- cubic SnCu4Mn (F-43m): r2SCAN meta-GGA ΔEf 0.0 eV atom⁻¹
- Cu2C (P-3m1): r2SCAN meta-GGA cell volume per atom 10 Å³/atom
- Cs9(CN)2Cl7 (P31m): HSE06 hybrid DFT computed band-gap energy 6.5 eV
- tetragonal FeMo2B2 (P4/mbm): r2SCAN meta-GGA cell volume per atom 11 Å³/atom; vs observed: volume 10.60 Å³/atom (diffraction)
- tetragonal CrMn2O6 (P42/mnm): r²SCAN+U maximum local magnetic moment 2.56 μ_B, saturation magnetization 0.00 T, energy advantage of parallel spin alignment over the best alternative arrangement -16 meV per magnetic atom
- monoclinic Tc3ScCu3PrO12 (P2/c): r²SCAN+U+rVV10 (remark: 4f moments left out) maximum local magnetic moment 1.58 μ_B, saturation magnetization 0.00 T
- Cu2PtSi (P21/m): r2SCAN meta-GGA cell volume per atom 13 Å³/atom
- trigonal WSnCoO6 (P-31c): r²SCAN+U+rVV10 cell volume per atom 11 Å³/atom
- trigonal WNF (P3): r2SCAN meta-GGA cell volume per atom 12 Å³/atom
- monoclinic Hf3Te (C2/m), no spin: r2SCAN meta-GGA ΔEf -0.3 eV atom⁻¹
- TiCrGe (P-62m): r2SCAN meta-GGA density ρ 6.34 g/cm^3, cohesive energy per atom 4.46 eV atom⁻¹, Fermi-level density of states 0.422 per eV per atom
- VOSe (P21/m): r²SCAN+rVV10 (remark: the magnetic order is undecided) magnetization M 0.3 μB per atom
- orthorhombic V3NaO5 (Cmcm): r2SCAN meta-GGA maximum local magnetic moment 1.46 μ_B, saturation magnetization 0.00 T, energy advantage of parallel spin alignment over the best alternative arrangement -111 meV per magnetic atom
- trigonal BeMn6Nb6Si3BP (P3): r2SCAN meta-GGA maximum local magnetic moment 2.83 μ_B, saturation magnetization 0.00 T, magnitude of the spin polarization at the Fermi level 0.00 %, energy advantage of parallel spin alignment over the best alternative arrangement -43 meV per magnetic atom
- hexagonal GaIr4Mn3 (P-6m2): r2SCAN meta-GGA magnetization M 0.0 μB per atom
- orthorhombic IrTaSi (Pnma), (112) surface plane: r2SCAN meta-GGA specific surface energy 2.4 J/m2